First-principles data

At the PET-OMat-S (machine-learned potential) level, Ir2CoNi [#119] shows a volume of 13 Å³/atom.
At the HSEsol level, molybdenum phosphide [#194] shows a volume of 14 Å³/atom. In the lab, MoP (P-6m2) shows a volume of 14.35 Å³/atom (diffraction).
At the r2SCAN level, Rh3Mg2In [#123] shows a volume of 15 Å³/atom.
At the r2SCAN level, CaCuAuSn2 [#13] (2 + 2 superlattice) shows a volume of 23 Å³/atom.
According to HSE06, MnCo2Sn [#123] (remark: doubtful) has a volume of 15 Å³/atom. In experiments on MnCo2Sn (Fm-3m), the volume is 13.57 Å³/atom (diffraction).
According to HSEsol, Hf3Sn [Pm-3n] has a volume of 21 Å³/atom.
According to r2SCAN, ordered ZnSe0.5S0.5 [#123] (1 + 1 superlattice) has a volume of 18 Å³/atom.
At the PBEsol level, LiNaTaNbSe6 [Cm] (1 + 1 superlattice) shows a volume of 32 Å³/atom.
According to MACE-MPA-0 (machine-learned potential), TaTiCo2 [#123] (1 + 1 superlattice) has a volume of 14 Å³/atom.
According to r2SCAN, LiHg2InSe2S2 [#5] (1 + 1 superlattice) has a volume of 26 Å³/atom.
At the MACE-MPA-0 (machine-learned potential) level, Zr4CoRh [#129] (2 + 2 superlattice) shows a volume of 19 Å³/atom.
According to PBEsol, Sc4Fe4Si3Ge [#6] has a volume of 14 Å³/atom.
At the PBEsol level, NbMoCN [P-3m1] (2 + 2 superlattice) shows a volume of 11 Å³/atom.
At the PET-MAD-S 1.6 (machine-learned potential) level, LaAu2Sn2 [#129] shows a volume of 24 Å³/atom.
At the PBEsol level, CrCoCuIn [P4/mmm] (2 + 2 superlattice) shows a volume of 14 Å³/atom.
At the MACE-MPA-0+D3(BJ) (machine-learned potential) level, Ba2OTe [#129] shows a volume of 32 Å³/atom. In the lab, it shows a volume of 31.49 Å³/atom (200 K, diffraction).
At the PBEsol level, AlInGa2As4 [#6] (1 + 1 superlattice) shows a volume of 24 Å³/atom.
According to HSE06, Hf3Zr3Ge2N [#157] (1 + 1 superlattice) has a volume of 20 Å³/atom.
At the r2SCAN level, ScCuSi [#62] shows a volume of 16 Å³/atom.
According to LDA, VNiGe [#187] has a volume of 12 Å³/atom.
According to HSE06, Hf2ZrTiN2 [#6] (1 + 1 superlattice) has a volume of 15 Å³/atom.
According to PBEsol, ordered Sc0.5In0.5N [#115] (1 + 1 superlattice) has a volume of 15 Å³/atom.
According to r2SCAN, Ca4Zn2Al [#166] has a volume of 28 Å³/atom.
At the PBEsol level, Sc2NiPd [P4/mmm] (1 + 1 superlattice) shows a volume of 16 Å³/atom.
At the PBEsol level, UPt4Sn [#216] shows a volume of 18 Å³/atom.
According to PBEsol, Lu2BiO2 [#139] has a volume of 19 Å³/atom.
According to PET-MAD-S 1.6 (machine-learned potential), Zr2HfTiSi4 [#6] (1 + 1 superlattice) has a volume of 17 Å³/atom.
According to PBEsol, ordered TiTa0.5Nb0.5 [#25] (1 + 1 superlattice) has a volume of 17 Å³/atom.
According to HSE06, PtAuAl [Cmme] (2 + 2 superlattice) has a volume of 16 Å³/atom.
At the r2SCAN level, HfV3 [#129] shows a volume of 15 Å³/atom.
According to rVV10, 3R-niobium disulfide has a volume of 20 Å³/atom.
At the r2SCAN level, LiBaCaCuO4 [#47] (1 + 1 superlattice) shows a volume of 13 Å³/atom.